First-principles data

Task: estimate the HSE result for LuN (Fm-3m).
Answer: atomic volume 13.5 Å3/atom
As measured, LuN (Fm-3m) has a volume of 13.53 Å³/atom (diffraction).

Task: estimate the r²SCAN result for rhombohedral cesium germanium bromide.
Answer: atomic volume 36.8 Å3/atom

Q: What does B3LYP give for scheelite YLF?
A: The atomic volume is 12.2 Å3/atom.
In experiments on LiYF4 (I41/a), the volume is 11.93 Å³/atom (diffraction).

Task: estimate the r2SCANh result for tetragonal TiAu<sub>2</sub> (I4/mmm, #139).
Answer: atomic volume 16.8 Å3/atom
Experimentally, it has a volume of 16.74 Å³/atom (diffraction).

Q: What does revPBE+D3 give for hcp Y (P63/mmc)?
A: The atomic volume is 31.3 Å3/atom.
Measurements on Y (P63/mmc) find a volume of 33.79 Å³/atom (diffraction).

Task: estimate the BLYP result for hexagonal Sc<sub>5</sub>Pb<sub>3</sub> (P6<sub>3</sub>/mcm, #193).
Answer: atomic volume 25.6 Å3/atom
Experimentally, it has a volume of 23.90 Å³/atom (diffraction).

Task: estimate the vdW-DF3-opt2 result for monoclinic potassium disilicate (Cc, #9).
Answer: atomic volume 15.2 Å3/atom
Measurements on it find a volume of 15.15 Å³/atom (150 K, diffraction).

Q: What does BEEF-vdW give for GaNb4S8 (F-43m)?
A: The atomic volume is 19.8 Å3/atom.
As measured, it has a volume of 19.14 Å³/atom (293 K, diffraction).